Simulation summary

At the r2SCAN+D3(BJ) level, AuAlSe2 [R3m, rhombohedral] shows an electronic density of states near the Fermi level (within about 0.2 eV) of 0.137 states/eV per atom.
According to DFT-HSE06, Pd6NiBi [P4/mmm, tetragonal] (-1% uniaxial strain along [001]) has an electronic density of states near the Fermi level (within about 0.2 eV) of 0.401 states/eV per atom, a spin polarization ratio near the Fermi energy of -25.24 % and a largest on-site spin moment of 1.531 Bohr magnetons.
In experiments on Ar (solid, Fm-3m), the bulk modulus is 2.7 GPa (temperature above 0 K). According to r2SCAN+D3(BJ), hcp Ar [P63/mmc] has a bulk elastic modulus of 3 GPa.
At the PET-OMat-S (machine-learned potential) level, Sr2CoSbO6 [I4/m, tetragonal] (remark: not the ground state; without LO-TO splitting) shows a maximum zone-center phonon frequency (no LO-TO splitting) of 727 cm^-1.
At the DFT-r2SCAN level, Sr2MgBN3 [P4/mmm, tetragonal] shows a density ρ of 3.766 g/cc, an average nearest-neighbour interatomic distance of 2.001 Å, a cell parameter a of 3.497 Å, a cell length c of 9.102 Å and a mean distance d_avg of the 6 nearest atoms from the Mg site of 2.719 Å.
According to r2SCAN+rVV10, SnC2N4 [Pn-3m, cubic] has an atomic volume of 27.7 Å³/atom.
According to PET-MAD-S 1.6 (machine-learned potential), Ba4RhAg3 [R-3m, rhombohedral] has a heat of formation of -0.24 eV atom⁻¹.
At the EAM (force field) level, Ta2Ni5Pd5 [Pmmm] (-2% uniaxial strain along [010]) shows an atomic volume of 13.7 Å³/atom.
At the rev-vdW-DF2 level, ordered In0.625Ga0.375Se [P3m1, trigonal] (+2% uniaxial strain along [11-20]) shows an atomic volume of 28.4 Å³/atom.
At the DFT-HSE06 level, Cd2SnSe3S [Cm, monoclinic] (+2.4% uniaxial strain along [001]) shows an electron effective mass m* of 0.20 m_e.
At the DFT-HSE06 level, LaTlSeTe [P-6m2, hexagonal] shows a heat of formation of -1.47 eV atom⁻¹.
According to PET-OMAD-S (machine-learned potential), Mg2CdY3Cu3 [Amm2] has an atomic volume of 20.4 Å³/atom.
According to r2SCAN+rVV10, ludlockite PbFe4As10O22 (+0.5% biaxial strain in the (001) plane) (remark: not the ground state) has a net magnetic moment μ of 0.54 μ_B/atom.
At the HSE06+D3 level, SiF4 [C2/c, monoclinic] (+2% biaxial strain in the (001) plane) shows a calculated lowest direct band-gap energy E_dir of 10.27 eV, an E(ε) − E(0) of -0.820 meV/atom and an average in-plane normal stress (+ tensile, − compressive) of 0.293 GPa.
At the optB88-vdW level, V4CrIr5 [P4/mmm, tetragonal] shows an electronic density of states near the Fermi level (within about 0.2 eV) of 1.081 states/eV per atom.
In the lab, C7H8Cl2O4 (C2) shows a volume of 11.42 Å³/atom (100 K, diffraction). According to MACE-MPA-0+D3(BJ) (machine-learned potential), C7H8Cl2O4 [C2, monoclinic] has an atomic volume of 12.5 Å³/atom.